1. FeHf2NbO8 (Cmm2): GGA-PBEsol largest local magnetic moment (spin contribution) 3.983 μ_B
2. CoLa2Ni2 (Cmce): GGA-PBE largest local magnetic moment (spin contribution) 0.000 μ_B
3. CCrTi3Zn2 (Fd-3m): GGA-PBE largest local magnetic moment (spin contribution) 2.680 μ_B
4. VWSe2Te2 (P-6m2): LDA largest local magnetic moment (spin contribution) 0.553 μ_B
5. MnMgSSe, sheet: LDA (remark: not the ground state) largest local magnetic moment (spin contribution) 4.673 μ_B
6. F6LuNi (P4_2/mcm): PBE+U largest local magnetic moment (spin contribution) 2.350 μ_B
7. VS2, sheet: HSEsol largest local magnetic moment (spin contribution) 1.121 μ_B
8. O2V(B): GGA-PBE (remark: doubtful) largest local magnetic moment (spin contribution) 0.895 μ_B
9. Al8EuGa4 (I4/mmm): PBE+U largest local magnetic moment (spin contribution) 6.730 μ_B
10. NbS4V (P-6m2), -1.2% equibiaxial strain in (0001): HSEsol largest local magnetic moment (spin contribution) 1.080 μ_B
11. Bi2FeAlO6 (Pmm2), -1% biaxial strain in the (001) plane: rev-vdW-DF2 (remark: not the ground state) largest local magnetic moment (spin contribution) 3.892 μ_B, energy relative to the unstrained structure 2.215 meV/atom, half-trace of the in-plane stress tensor (compression negative) -2.654 GPa
12. CdF6FeLi (P-31c): PBE+U largest local magnetic moment (spin contribution) 4.420 μ_B
13. CdMnO2 (C2/m), +1.6% uniaxial strain along [100]: GGA-PBE largest local magnetic moment (spin contribution) 4.341 μ_B, energy relative to the unstrained structure 0.826 meV/atom, axial stress under uniaxial loading (tensile positive) 1.137 GPa
14. Li2Cu4FeO4 (P42/nmc): PBE+U largest local magnetic moment (spin contribution) 3.700 μ_B
15. K2Ni2Si2O7 (P-31m): PBE+U largest local magnetic moment (spin contribution) 1.810 μ_B
16. Eu4TlAl (F-43m): PBE+U largest local magnetic moment (spin contribution) 6.840 μ_B
17. MgMn2O4 (Cmc21): vdW-DF-C09 largest local magnetic moment (spin contribution) 3.386 μ_B
18. Co2FeNi (P4/mmm): LDA largest local magnetic moment (spin contribution) 2.392 μ_B
19. BaMnO3 (P6_3mc): WC largest local magnetic moment (spin contribution) 2.695 μ_B [expt.: BaMnO3 (hexagonal, P63/mmc): ordered moment 3 μB (for Mn, 1.8 K)]
20. Cs2F6TlV (R-3m): r²SCAN largest local magnetic moment (spin contribution) 1.850 μ_B
21. CrLiNaO3 (P1): PBE+U largest local magnetic moment (spin contribution) 2.140 μ_B
22. MnO6Sr2Ti (P4/mmm), [110] axis strained by +2.4%, remaining dimensions unchanged: GGA-PBEsol (remark: not the ground state) largest local magnetic moment (spin contribution) 2.341 μ_B, energy relative to the unstrained structure 6.394 meV/atom, axial stress under uniaxial loading (tensile positive) 7.543 GPa
23. Al2FeLa3O9 (P4/mmm), -1% equibiaxial strain in (110): GGA-PBEsol (remark: doubtful) largest local magnetic moment (spin contribution) 2.054 μ_B
24. Fe2MnO4 (Fd-3m): RPBE largest local magnetic moment (spin contribution) 3.894 μ_B [expt.: ordered moment 4.6 μB (spinel, for Mn, 4.2 K, tetrahedral A-site average, about 81% Mn, rest Fe, neutron diffraction)]
25. AsClCrLi (P3m1): PBEsol+U largest local magnetic moment (spin contribution) 3.717 μ_B
26. GeCr2SiTe6 (R3): HSE largest local magnetic moment (spin contribution) 3.489 μ_B
27. CrO6W (P4/mmm): PBEsol+U (remark: doubtful) largest local magnetic moment (spin contribution) 0.544 μ_B
28. Mn2O3 (Ia-3), -0.75% uniaxial deformation along [001]: GGA-PBEsol largest local magnetic moment (spin contribution) 3.276 μ_B, energy relative to the unstrained structure 0.324 meV/atom, axial stress under uniaxial loading (tensile positive) -1.324 GPa [expt.: unstrained Mn2O3 (Pbca): ordered moment 4.2 μB (for Mn, 2 K, neutron powder diffraction)]
29. Gd3Ru4Sc8 (Fm-3m): PBE+U largest local magnetic moment (spin contribution) 6.990 μ_B
30. AgLiMnO2 (C2/c): PBE+U largest local magnetic moment (spin contribution) 4.460 μ_B
31. Co2Gd4In5 (P2/m): PBE+U largest local magnetic moment (spin contribution) 7.000 μ_B
32. Se2V, sheet: MS2 largest local magnetic moment (spin contribution) 0.998 μ_B